Simulation summary

Sn4SeS5Te2 (P1) by r2SCAN+D3(BJ) (remark: doubtful: the gap is so narrow that the bands may be crossed or inverted) → calculated E_gap 0.1 eV
CrSb2 (Pnn2), +2% uniaxial strain along [100] by GGA-PBEsol → average volume per atom 22 Å3/atom [expt.: unstrained CrSb2 (Pnnm): volume = 22.59 Å³/atom (diffraction)]
CaHfPb2O6 (F-43m) by HSE06 → calculated minimum direct energy gap 4.282 eV, optical transition energy (median) 8.314 eV
PtZn7 (Fm-3m), under biaxial strain of +1.5% in the (110) plane by WC (remark: doubtful: the k-mesh, or the interpolation on it, may be too coarse) → strain energy per atom 3.195 meV/atom, mean in-plane stress (negative in compression) 3.002 GPa
Ba4Zn2PNAs2 (Pm), under biaxial strain of -1.5% in the (001) plane, other dimensions fixed by r2SCAN50 → calculated minimum direct energy gap 3.291 eV
Cd4Mg6TeS3Se6 (Pm) by GGA-PBEsol → average volume per atom 26 Å3/atom
SrMg2Cd2 (I4/mmm) by MS-PBEl → N(E) within ~0.2 eV of EF 0.578 states/eV per atom
NaYSSe (R3m), +4.5% shear strain between [0001] and [1-100] by MGGAC → optical transition energy (median) 6.982 eV